{"formula": "MgCd2Se3", "sg": "P63mc", "case": "(10-10) surface, 3.8 Å film", "xc": "revPBE", "E_vac − E_VBM [eV]": 5.6}
{"formula": "Pd-Ni compound Pd3Ni", "sg": "C2/c", "case": "(001) surface, slab thickness = 8.8 Å", "xc": "DFT (r2SCAN)", "remark": "doubtful: it includes the strain energy of another functional's geometry", "surface formation energy [J/m^2]": 1.5}
{"formula": "magnesium zinc oxide (MgZnO2)", "sg": "P3m1", "case": "neutral Zn-site vacancy (site 1 of 3), supercell of 48 atoms", "xc": "optB88-vdW", "remark": "doubtful: the moment doesn't fit the electron count, so bands are partly filled on this k-mesh", "M_tot per cell [μ_B]": 1.774, "maximum local spin moment [μ_B]": 0.164}
{"formula": "Ir3TeSe5", "sg": "Cm", "xc": "PET-MAD-S 1.6 (machine-learned potential)", "B0 [GPa]": 92}
{"formula": "hafnium iridium silicide (HfIrSi2)", "sg": "Pmn21", "case": "(100) surface, slab thickness = 4.0 Å", "xc": "SevenNet-0 (machine-learned potential)", "surface formation energy [J/m^2]": 1.0}
{"formula": "(010)-oriented orthorhombic iron tetraboride surface", "case": "slab thickness = 10.5 Å", "xc": "DFT (PBE)", "remark": "doubtful: it includes the strain energy of another functional's geometry", "surface formation energy [J/m^2]": 3.5}
{"formula": "(100)-oriented BiSi2NbO8 surface", "sg": "I-4m2", "case": "slab thickness = 6.9 Å", "xc": "PBE0@PBE", "E_vac − E_VBM [eV]": 7.9}
{"formula": "L12 La3In", "sg": "Pm-3m", "case": "(111) surface, 14.7 Å film", "xc": "DFT (r2SCAN)", "workfunction [eV]": 3.0}
{"formula": "Be-Li compound Be2Li", "sg": "Fd-3m", "case": "neutral Be-site vacancy, Be-rich limit, 48-atom supercell", "xc": "PBE+D4", "remark": "doubtful: it includes the strain energy of another functional's geometry", "energy of formation [eV]": 1.4}
{"formula": "orthorhombic SiP", "sg": "Cmc21", "case": "sheet, 1 layer", "measured": "bulk SiP (Cmc21): band gap = 1.71 eV", "xc": "PBEsol+D3", "calculated minimum direct energy gap [eV]": 1.921}
{"formula": "La8SnPb5", "sg": "I-4", "xc": "DFT (PBEsol)", "enthalpy of formation [eV per atom]": -0.7}
{"formula": "zirconium titanium silicide (ZrTiSi2)", "case": "(100)-oriented film, thickness ≈ 8 Å, indices referred to the ordered cell", "xc": "WC", "N(E) within ~0.2 eV of EF [states/eV per atom]": 0.579}
{"formula": "wurtzite indium(III) arsenide", "case": "neutral In-site vacancy, As-rich limit, 36-atom supercell", "xc": "DFT (PBEsol)", "energy of formation [eV]": 2.8}
{"formula": "Ge2Si3", "sg": "C2/m", "case": "(100) surface, 9.8 Å film, hydrogen-capped", "xc": "PBE0@PBE", "calculated minimum direct energy gap [eV]": 2.248}
{"formula": "tantalum niobium sulfide (Ta3NbS8)", "sg": "P-3m1", "case": "isolated sheet, 1-layer", "xc": "r2SCAN+D3(BJ)", "remark": "doubtful", "N(E) within ~0.2 eV of EF [states/eV per atom]": 0.470}
{"formula": "ZnCdSSe", "sg": "Pm", "measured": "Cd0.5Zn0.5S0.5Se0.5 (wurtzite, P63mc): band gap = 2.43 eV (film, 300 K, optical transmission)", "xc": "DFT (r2SCAN)", "calculated energy band gap [eV]": 1.3}
{"formula": "scandium aluminum nitride (Sc4AlN5)", "sg": "C2/m", "case": "(100) surface, slab thickness = 4.5 Å", "xc": "DFT (PBEsol)", "workfunction [eV]": 3.5}
{"formula": "lithium magnesium osmium oxide (LiMgOs2O6)", "sg": "R32", "xc": "DFT (PBEsol)", "remark": "doubtful: it includes the strain energy of another functional's geometry", "ΔH_mix relative to LiOsO3 (R-3c) and MgOsO3 (R-3c) [meV atom⁻¹]": -6.290}
{"formula": "As4P3I3", "sg": "Cm", "case": "isolated sheet, 4 layers thick", "xc": "PBE+D4", "calculated energy band gap [eV]": 0.0}
{"formula": "SiSn", "sg": "R-3m", "case": "Al substituting for Si, 1 in 14", "xc": "PET-OMat-S (machine-learned potential)", "substitutional energy [eV]": 0.1}
{"formula": "GaAlSb2", "sg": "R3m", "case": "(11-20) surface, 8.8 Å film", "xc": "DFT (PBE)", "surface formation energy [J/m^2]": 0.5}
{"formula": "Mn-Fe-Pt-Ni compound MnFePtNi", "sg": "R3m", "case": "(11-20) surface, slab thickness = 6.7 Å", "xc": "DFT (PBEsol)", "remark": "not the ground state", "magnetization M [μB per atom]": 1.8}
{"formula": "RuB2", "sg": "Pmmn", "case": "neutral O interstitial, 24-atom cell", "xc": "DFT (r2SCAN)", "N(E) within ~0.4 eV of EF [states/eV per atom]": 0.236}
{"formula": "Y-Nb-Pd compound YNbPd", "case": "(110)-oriented film, about 9 Å thick, with nickel in place of the outermost palladium", "xc": "DFT (PBEsol)", "workfunction [eV]": 3.2}
{"formula": "PtGe2 (platinum digermanide)", "sg": "Pnnm", "case": "(001) surface, slab thickness = 7.3 Å", "xc": "rev-vdW-DF2", "remark": "doubtful", "N(E) within ~0.2 eV of EF [states/eV per atom]": 0.497}
{"formula": "WNbS2Se2", "sg": "P3m1", "case": "neutral Se vacancy (next to 3 Nb), 24-atom cell, from the pure elements", "xc": "PBE+D3(BJ)", "energy of formation [eV]": 2.4}
{"formula": "sodium lithium hydride (NaLi3H4)", "sg": "Pm-3m", "case": "Hg dopant on a Na site, 1/8 substitution", "xc": "DFT (PBE)", "unit cell dimension a [angstrom]": 4.309, "⟨dNN⟩ (dopant site, 6-fold coordination) [angstrom]": 2.214, "relative change in volume per atom [%]": 1.777}
{"formula": "(11-20)-oriented Al2NP surface", "sg": "P3m1", "case": "slab thickness = 3.5 Å", "xc": "DFT (r2SCAN)", "mean nearest-neighbour distance [angstrom]": 1.902, "distance between the top and bottom atomic planes of the slab [angstrom]": 2.728, "minimum interatomic distance [angstrom]": 1.772}
{"formula": "Ta3NbS7Se", "sg": "P3m1", "case": "Sb substituting for Se, 1 in 4", "xc": "PET-OMat-S (machine-learned potential)", "remark": "doubtful: it includes the strain energy of another functional's geometry", "substitutional energy [eV]": 1.8}
{"formula": "NiZn", "case": "(110) film, about 12 Å thick", "xc": "DFT (PBE)", "remark": "doubtful", "N(E) within ~0.2 eV of EF [states/eV per atom]": 0.409}
{"formula": "yttrium rhodium silicide (YRh2Si2)", "sg": "I4/mmm", "case": "Au dopant on a Rh site, 1/10 substitution", "xc": "DFT (PBEsol)", "substitutional energy [eV]": 1.7}
{"formula": "Ti-Nb-Ru compound TiNbRu2", "sg": "P4/mmm", "case": "(110) surface, slab thickness = 8.6 Å", "xc": "MACE-MPA-0 (machine-learned potential)", "surface formation energy [J/m^2]": 2.2}